Calculations on In$_{2}$BiO$_{5}$ (C2/c) with SCAN+rVV10 yield an electronic density of states near the Fermi level (within about 0.4 eV) of 0.257 states/eV per atom. Calculations on VHfCN (R3m) (uniaxial strain ∥ [1$\bar{1}$00]: -0.75%) with r2SCAN yield an electronic density of states near the Fermi level (within about 0.2 eV) of 0.435 states/eV per atom, a mean Fermi velocity ⟨v$_{F}$⟩ of 4.106 10⁵ m/s, an elastic strain energy of 0.856 meV atom⁻¹ and an applied uniaxial stress (σ > 0 for tension) of -3.494 GPa. With HSE06, we obtain for BaCu$_{2}$O$_{4}$ (I4$_{1}$/a) a calculated energy gap of 2.16 eV. With PBEsol, we obtain for Eu$_{6}$Pt$_{2}$Au (P$\bar{3}$1m) a net spin moment of 4.66 μB per atom. With LDA, we obtain for Na$_{3}$Ga (P4/mmm) an electronic density of states near the Fermi level (within about 0.2 eV) of 0.489 states/eV per atom and a mean Fermi velocity ⟨v$_{F}$⟩ of 6.926 10⁵ m/s. Calculations on C12H6Se6 (C2/c) (at 6 GPa) with LDA yield an average volume per atom of 11.3 A^3/atom. In experiments on C12H6Se6 (C2/c) at ambient pressure, the volume is 16.01 Å³/atom (295 K, diffraction). With HSE06, we obtain for Mg6SeS2Te3 (P31m) (-0.5% biaxial strain in the (0001) plane) a calculated direct gap E$_{g}$,dir of 2.431 eV, an elastic strain energy of 0.348 meV atom⁻¹ and a mean in-plane stress (negative in compression) of -0.384 GPa. Calculations on In$_{6}$AlSb$_{7}$ (R3) with vdW-DF3-opt1 yield an incompressibility of 43 GPa. Calculations on TiMoCo$_{6}$ (P$\bar{6}$m2) with PBEsol yield an average volume per atom of 11.0 A^3/atom. With PET-MAD-S 1.6 (machine-learned potential), we obtain for Nb$_{4}$ZrC$_{4}$ (I4/m) a G$_{Hill}$ of 132.9 GPa, an E$_{VRH}$ of 329.4 GPa, a second-order elastic constant C$_{11}$ of 404.6 GPa, a second-order elastic constant C$_{12}$ of 117.7 GPa, a second-order elastic constant C$_{13}$ of 96.68 GPa and a second-order elastic constant C$_{33}$ of 466.5 GPa. With r2SCAN, we obtain for BaLaSe2F (P4/nmm) an average volume per atom of 28.5 A^3/atom. Calculations on In2Al3AsBi4 (R3m) with PBEsol yield an average volume per atom of 32.3 A^3/atom. With EAM (force field), we obtain for Ta5W4Mo (P4/mmm) an incompressibility of 237 GPa. With PET-MAD-S 1.6 (machine-learned potential), we obtain for Li3Cu7 (C2/m) an incompressibility of 91 GPa. Calculations on RhCoCdAl (F$\bar{4}$3m) with PBEsol yield an electronic density of states near the Fermi level (within about 0.2 eV) of 0.573 states/eV per atom, a mean Fermi velocity ⟨v$_{F}$⟩ of 3.867 10⁵ m/s, a G$_{Hill}$ of 62.88 GPa, an E$_{VRH}$ of 168.8 GPa, a second-order elastic constant C$_{11}$ of 238.6 GPa and a second-order elastic constant C$_{12}$ of 148.0 GPa. Calculations on CTe$_{2}$ (carbon ditelluride) (Pbcn) with DD-RSH-CAM yield a calculated direct gap E$_{g}$,dir of 1.702 eV. With PBEsol, we obtain for LaNiBi$_{2}$ (P4/nmm) an average volume per atom of 25.2 A^3/atom. With vdW-DF2, we obtain for HfZrSnSe$_{6}$ (R$\bar{3}$) (R$\bar{3}$ site ordering, fraction of unlike pairs = 100%) (remark: doubtful: it includes the strain energy of another functional's geometry) a configurational energy (R3 ordering taken as zero) of 0.029 meV atom⁻¹. With HSE06, we obtain for Al4CN2O (I-42m) an average volume per atom of 10.8 A^3/atom. Calculations on UMn2 (Imma) with LDA yield a calculated energy gap of 0.00 eV. In experiments on UMn2 (MgCu2 type, Fd-3m), the band gap is 0 eV (metallic, no gap). Calculations on SrMg$_{2}$Pt (Cmcm) with PET-OMat-S (machine-learned potential) (remark: without LO-TO splitting) yield a highest Γ-point phonon frequency of 259 cm^-1. With HSE06+D3, we obtain for fcc krypton an electron effective mass of 0.52 mₑ. Experiment gives Kr (Fm-3m) an electron mass of 0.5 m_e (solid, from Wannier series of methyl iodide impurity, impurity absorption spectra). Calculations on IrPb (Cmcm) with r2SCAN yield an electronic density of states near the Fermi level (within about 0.4 eV) of 0.545 states/eV per atom. With PET-OMAD-S (machine-learned potential), we obtain for Mg2Zn4S5Te (P3) a lowest optical phonon frequency at Γ (imaginary shown as negative) of 62.86 cm^-1. Calculations on Pd$_{2}$Cu$_{2}$Ag$_{3}$ (Cm) (+3% isotropic strain within the (010) plane) with PBEsol yield a calculated energy gap of 0.00 eV. Calculations on Zr$_{3}$Ge$_{4}$ (Cmcm) (-1% isotropic strain within the (100) plane) with PET-MAD-S 1.6 (machine-learned potential) yield an average volume per atom of 18.5 A^3/atom. With EAM (force field), we obtain for Ti$_{2}$Pt$_{3}$Ni$_{3}$ (Pmmm) an incompressibility of 186 GPa. With CHGNet 0.3.0+D3(BJ) (machine-learned potential), we obtain for InGaSSe (R3m) (-1.6% isotropic strain within the (0001) plane) an average volume per atom of 24.1 A^3/atom. With PBE0, we obtain for InGaAl2P2SbAs (#8) a calculated direct gap E$_{g}$,dir of 1.261 eV. With vdW-DF-C09, we obtain for BaMg$_{5}$Ni$_{2}$ (Immm) (lattice fixed to that of BaMg$_{5}$Au$_{2}$) an electronic density of states near the Fermi level (within about 0.2 eV) of 0.669 states/eV per atom. With r2SCAN, we obtain for ScPt$_{5}$Sb (P4/mmm) an a of 4.021 angstrom, a unit-cell parameter c of 7.487 angstrom, a mass density of 15.67 g/cm^3, an average nearest-neighbor distance of 2.722 angstrom, a shortest Sc–X distance (X in the first shell) of 2.808 angstrom and a largest Sc–ligand distance in the first coordination shell of 2.843 angstrom. Calculations on Mn$_{2}$GeI$_{6}$ (C2/m) with PBEsol+DMFT yield a maximum PM-phase persistent d-shell moment of 4.876 Bohr magnetons and a maximum instantaneous local moment of a d shell of 4.889 Bohr magnetons.